First-principles data

r²SCAN predicts that A15 V3Sb has a formation energy of -0.28 eV per atom. r²SCAN gives strontium lanthanum phosphide (Sr3LaP3) (R3c) a calculated band gap of 1.34 eV. r²SCAN predicts that chromium cobalt boride (CrCoB) (Pnma) (NM calculation) has a density of 7.65 g/cm³, a cohesive energy of 4.98 eV/atom and a states at Fermi level of 0.424 per eV per atom. PBE gives samarium chromium oxide (Sm2CrO6) (C2/c) a formation energy of -2.77 eV per atom. r²SCAN gives lithium silver oxide (LiAgO2) (C2/m) a formation energy of -0.85 eV per atom. HSE06 predicts that silver titanium fluoride (AgTiF6) (P2_1/c) has a band gap by HSE06 of 1.46 eV. PBE gives potassium telluride (K6Te5) (P31m) a net magnetic moment of 0.00 μB per atom. an optimally tuned hybrid (PBE-based, with a spin-orbit correction) predicts that Li2Al2SeSCl4 (C2) has a calculated excess of the least direct gap over the band gap, by the optimally tuned hybrid of 0.20 eV. r²SCAN+U gives actinium scandium oxide (AcScO3) (Pnma) (NM calculation) a formation energy of -3.91 eV per atom. r²SCAN predicts that LuNi2Pb (Fm-3m) has a volume of 16.7 Å³ per atom. PBEsol+U+V (U and V by linear response) gives nickel vanadium oxide (NiVO4) (C2/c) (element: Ni) a largest moment of an atom by PBEsol+U+V of 1.30 μB. PBE predicts that intermetallic GdMg2Pd (Cmcm) has a volume of 22.6 Å³ per atom. PBE gives Si3B3O9(BO3) (P1) a formation energy of -2.54 eV per atom. As measured, Cu2SnS3 (Cc) has a volume of 20.06 Å³/atom (293 K, diffraction). HSEsol gives copper tin sulfide (Cu2SnS3) (Cc) a volume of 19.6 Å³ per atom. r²SCAN+rVV10 predicts that barium platinum oxide (BaPt2O3) (Cmmm) has a volume of 16.2 Å³ per atom. PBE gives HoCrB4 (Cmmm) a shear modulus of 206.9 GPa and a Young's modulus of 469 GPa. r²SCANh predicts that Zn2SiS4 (Pmc2_1) has a calculated least direct gap of 4.36 eV, a density of 3.29 g/cm³ and an energy above competing phases of 10 meV/atom. r²SCAN+rVV10 gives potassium actinium copper selenide (KAc2CuSe4) (I-42d) a calculated band gap of 2.51 eV. r²SCAN+U+rVV10 gives strontium cobalt oxide (Sr2Co2O5) (Ima2) a calculated band gap of 0.00 eV. HSE06 gives Li2HgS2 (P-4m2) a calculated least direct gap of 1.96 eV. r²SCAN predicts that nickel hafnium telluride (Ni2HfTe2) (R-3m) has a density of 8.22 g/cm³, a cohesive energy of 4.55 eV/atom and a states at Fermi level of 0.205 per eV per atom. r²SCAN gives Hg5Te3 (P3m1) a net magnetic moment of 0.00 μB per atom. r²SCAN+U+rVV10 predicts that cesium nickel palladium chloride (Cs2NiPdCl6) (Fm-3m) has a formation energy of -1.43 eV per atom. HSE06 gives ordered Cd0.25Zn0.75Te (I-42m) a calculated band gap of 1.93 eV. In experiments on NaBH4 (Fm-3m), the formation enthalpy is -191.84 kJ/mol (single crystal, 298.15 K, solution calorimetry). r²SCAN gives NaBH4 (R3m) a formation energy of -0.36 eV per atom. r²SCAN gives barium actinium arsenide (Ba2Ac3As4) (R-3m) a formation energy of -1.55 eV per atom. r²SCAN predicts that CrZnSbTe (R3m) (remark: the magnetic order is undecided) has a net magnetic moment of 0.00 μB per atom. As measured, Rb2PtI6 (Fm-3m) has a band gap of 1.33 eV (powder). HSE06 predicts that rubidium platinum iodide (Rb2PtI6) (Fm-3m) has a calculated band gap of 0.97 eV. r²SCAN+rVV10 predicts that IrSBr5 (P-1) has a volume of 27.9 Å³ per atom. PBE gives tungsten aluminum germanide (WAlGe) (I4mm) a density of 10.24 g/cm³, a cohesive energy of 5.22 eV/atom and a states at Fermi level of 0.50 per eV per atom. Experiment gives LaRu2Al2B (P4/mmm) a volume of 16.73 Å³/atom (295 K, diffraction). r²SCAN predicts that lanthanum ruthenium aluminum boride (LaRu2Al2B) (P4/mmm) has a volume of 16.8 Å³ per atom. r²SCANh predicts that ordered Li3Sb0.4As0.6 (Cmcm) has a net magnetic moment of 0.00 μB per atom.